{"formula": "ordered In0.5Ga0.5Te", "case": "ultrathin sheet", "xc": "PBE", "remark": "doubtful", "hole mass (harmonic mean over directions) [m_e]": 2.181}
{"formula": "Ge3SiO8", "sg": "R-3", "case": "-2.4% biaxial strain in the (0001) plane", "xc": "PBEsol", "remark": "without LO-TO splitting", "highest zone-center phonon [cm⁻¹]": 787}
{"formula": "ordered ZnS0.5Se0.5", "sg": "P63mc, hexagonal", "xc": "PET-OMAD-S (machine-learned potential)", "formation energy [eV per atom]": -0.74}
{"formula": "rock-salt tantalum carbide", "sg": "Fm-3m, cubic", "lab value": "bulk modulus 330 GPa (298 K, isothermal)", "xc": "LDA", "bulk modulus [GPa]": 361}
{"formula": "defect chalcopyrite cadmium indium selenide", "lab value": "band gap 1.3 eV (β, indirect, absorption edge)", "xc": "r2SCAN", "theoretical band gap [eV]": 1.45}
{"formula": "Ga2AlAs2Sb", "sg": "Cm, monoclinic", "xc": "PBE", "volume [Å³ per atom]": 25.8}
{"formula": "LiV2OF7", "sg": "Cm", "xc": "r2SCAN", "magnetic moment [μB per atom]": 0.18}
{"formula": "InGa5Al2P8", "sg": "Cm, monoclinic", "xc": "PET-MAD-S 1.6 (machine-learned potential)", "volume [Å³ per atom]": 21.0}
{"formula": "Ba2LaNbO6", "sg": "C2/m", "case": "-1% biaxial strain in the (100) plane", "xc": "PBEsol", "energy relative to the unstrained cell [meV/atom]": 2.957, "mean in-plane stress, positive in tension [GPa]": -2.805}
{"formula": "K2TaNbO6", "sg": "P4mm", "xc": "PBEsol", "volume [Å³ per atom]": 12.7}
{"formula": "HfTiIr2Si4", "sg": "Pm", "xc": "PBEsol", "volume [Å³ per atom]": 14.5}
{"formula": "Ga2TeSe", "case": "sheet", "xc": "HSE06", "remark": "doubtful", "ionization energy [eV]": 5.86}
{"formula": "SmOCl", "sg": "P4/nmm", "case": "+1.6% biaxial strain in the (110) plane", "lab value": "unstrained SmOCl (P4/nmm): volume 17.76 Å³/atom (diffraction)", "xc": "PBEsol", "volume [Å³ per atom]": 17.5}
{"formula": "Ru9Pt", "sg": "P-6m2, hexagonal", "case": "at 1.5 GPa", "xc": "PBEsol", "volume [Å³ per atom]": 13.4}
{"formula": "Mo6PtAl", "sg": "Pm-3", "xc": "PET-OMat-S (machine-learned potential)", "shear modulus (Hill average) [GPa]": 88.43, "Young's modulus (Hill average) [GPa]": 233.6, "elastic constant C11 [GPa]": 371.2, "elastic constant C12 [GPa]": 140.4, "elastic constant C44 [GPa]": 73.94}
{"formula": "Fe2Pt3Pd3", "sg": "P4mm, tetragonal", "case": "-1.5% biaxial strain in the (001) plane", "xc": "PET-OMat-S (machine-learned potential)", "volume [Å³ per atom]": 14.6}
{"formula": "cubic hafnia", "lab value": "HfO2 (monoclinic, P21/c): smallest direct gap 5.61 eV (powder, 300 K, diffuse reflectance)", "xc": "HSEsol", "theoretical smallest direct gap [eV]": 5.366}
{"formula": "In2Ga2P3Sb", "sg": "Amm2, orthorhombic", "case": "+3% biaxial strain in the (010) plane, other dimensions held", "xc": "PBE", "theoretical band gap [eV]": 0.00}
{"formula": "SrBi2O4", "case": "ultrathin sheet", "xc": "PBE", "lattice constant a [Å]": 4.372, "lattice constant b [Å]": 6.527, "mean distance to the nearest neighbour [Å]": 2.149, "height between the outermost atoms [Å]": 6.483, "shortest distance from Bi to its first shell of neighbours [Å]": 2.043, "longest distance from Bi to its first shell of neighbours [Å]": 2.296}
{"formula": "ordered Mg0.25Zn0.75O", "sg": "Cm, monoclinic", "case": "+3.6% shear strain between [010] and [100]", "lab value": "Mg0.25Zn0.75O (alloy, wurtzite, P63mc): band gap 3.8 eV (film, 300 K, optical absorption)", "xc": "HSE06@PBE", "theoretical band gap [eV]": 3.08}
{"formula": "ZB gallium arsenide", "case": "+1.5% biaxial strain in the (001) plane", "xc": "GFN1-xTB (tight binding)", "lowest optical phonon at the zone centre (negative if imaginary) [cm⁻¹]": 206.6}
{"formula": "ZrTiS2Se2", "sg": "P3m1", "case": "-1.5% biaxial strain in the (0001) plane", "xc": "LDA", "theoretical band gap [eV]": 0.00}
{"formula": "silica", "sg": "P6422, hexagonal", "case": "-3.6% biaxial strain in the (11-20) plane, other dimensions held", "xc": "Vashishta (force field)", "energy relative to the unstrained cell [meV/atom]": 13.98, "mean in-plane stress, positive in tension [GPa]": -5.049}
{"formula": "HfSnSe4", "sg": "Cmmm", "xc": "rSCAN", "volume [Å³ per atom]": 26.6}